{"formula": "AlVO4", "sg": "C2/m", "xc": "hybrid DFT (HSE06)", "calculated E_gap [eV]": 3.9}
{"formula": "SrB6O10", "sg": "Cm, No. 8", "xc": "r2SCAN+rVV10", "calculated E_gap [eV]": 4.8}
{"formula": "MgHg3F6", "sg": "R32, No. 155", "xc": "DD-r2SCANH with spin-orbit coupling", "calculated E_gap [eV]": 5.4}
{"formula": "KNaAl2Te4", "sg": "I422, No. 97", "xc": "hybrid DFT (HSE06)", "calculated E_gap [eV]": 2.2}
{"formula": "ZnGeP2S6", "sg": "R3, No. 146", "xc": "hybrid DFT (HSE06)", "calculated E_gap [eV]": 2.6}
{"formula": "LiSrP", "sg": "Pnma, No. 62", "xc": "DFT-PBEsol", "calculated E_gap [eV]": 1.1}
{"formula": "KZnSb", "sg": "P6_3/mmc, No. 194", "xc": "hybrid DFT (HSE06)", "calculated E_gap [eV]": 1.2}
{"formula": "Cu2ZnSiTe4", "sg": "Pmm2, No. 25", "xc": "r2SCAN+rVV10", "calculated E_gap [eV]": 0.0, "experiment": "Cu2ZnSiTe4 (stannite, I-42m): band gap 1.47 eV (300 K, direct)"}
{"formula": "SrThBr6", "sg": "Pmma, No. 51", "xc": "TASK", "calculated E_gap [eV]": 3.2}
{"formula": "LiMgTi2N", "sg": "P3m1, No. 156", "xc": "DFT-PBEsol", "calculated E_gap [eV]": 0.0}
{"formula": "ZnSnTeO6", "sg": "P312", "xc": "DFT-PBE", "calculated E_gap [eV]": 1.1}
{"formula": "Li2CrF6", "sg": "P4_2/mnm, No. 136", "xc": "r2SCAN+U", "calculated E_gap [eV]": 1.0}
{"formula": "Cs2BaHgSb2", "sg": "Pmc2_1, No. 26", "xc": "hybrid DFT (HSE06)", "calculated E_gap [eV]": 0.4}
{"formula": "Ba2Sn(BO3)2", "sg": "C2/m, No. 12", "xc": "hybrid DFT (HSE06)", "calculated E_gap [eV]": 3.1}
{"formula": "Rb4Hg3Sn3F18", "sg": "C2/m, No. 12", "xc": "hybrid DFT (HSE06)", "calculated E_gap [eV]": 3.3}
{"formula": "RbAuSe", "sg": "Cmcm", "xc": "DD-r2SCANH with spin-orbit coupling", "calculated E_gap [eV]": 3.3}
{"formula": "Ca3UO6", "sg": "R-3, No. 148", "xc": "hybrid DFT (HSE06)", "calculated E_gap [eV]": 4.2}
{"formula": "ReSeS", "sg": "F-43m, No. 216", "case": "start: r²SCAN", "xc": "GW (G₀W₀@r2SCAN)", "calculated E_gap [eV]": 1.1, "experiment": "ReSeS (alloy, P-1): optical gap 1.39 eV (exciton peak in optical absorption)"}
{"formula": "Cd3ZnTe4", "sg": "C2", "xc": "hybrid DFT (HSE06)", "calculated E_gap [eV]": 1.7}
{"formula": "K2AlF5", "sg": "P4/mmm", "xc": "r2SCAN+rVV10", "calculated E_gap [eV]": 7.4}
{"formula": "Bi2S3", "sg": "Pnma, No. 62", "xc": "hybrid DFT (HSE06)", "calculated E_gap [eV]": 1.9, "experiment": "Bi2S3 (orthorhombic, Pnma): band gap 1.3 eV"}
{"formula": "Ca(OH)2", "sg": "P-3m1", "xc": "HSE06+D3", "calculated E_gap [eV]": 6.2}
{"formula": "BaZn(BO3)F", "sg": "P-6", "xc": "DFT (r2SCAN)", "calculated E_gap [eV]": 4.2, "experiment": "optical gap 5.56 eV (UV cut-off)"}
{"formula": "half-Heusler LuPtSb", "sg": "F-43m, No. 216", "xc": "hybrid DFT (HSE06)", "calculated E_gap [eV]": 0.4}
{"formula": "AgSb5S8", "sg": "P-1", "xc": "hybrid DFT (HSE06)", "calculated E_gap [eV]": 1.4}
{"formula": "Rb2BiH", "sg": "Cmcm, No. 63", "xc": "HSE06 with spin-orbit coupling", "calculated E_gap [eV]": 0.9}
{"formula": "SrCaCdO3", "sg": "C2/m, No. 12", "xc": "hybrid DFT (HSE06)", "calculated E_gap [eV]": 3.6}
{"formula": "KBr3", "sg": "Pnma, No. 62", "xc": "DD-r2SCANH with spin-orbit coupling", "calculated E_gap [eV]": 4.1}
{"formula": "TlBiSe2", "sg": "R3m, No. 160", "xc": "r2SCAN+rVV10", "calculated E_gap [eV]": 0.5}
{"formula": "NaGeBr3", "sg": "Cc, No. 9", "xc": "hybrid DFT (HSE06)", "calculated E_gap [eV]": 2.8}
{"formula": "Ba6Sb3Te2F11", "sg": "P3m1, No. 156", "xc": "HSE06+D3", "calculated E_gap [eV]": 0.5}
{"formula": "Na2MgTiS4", "sg": "P2", "xc": "DFT (r2SCAN)", "calculated E_gap [eV]": 1.0}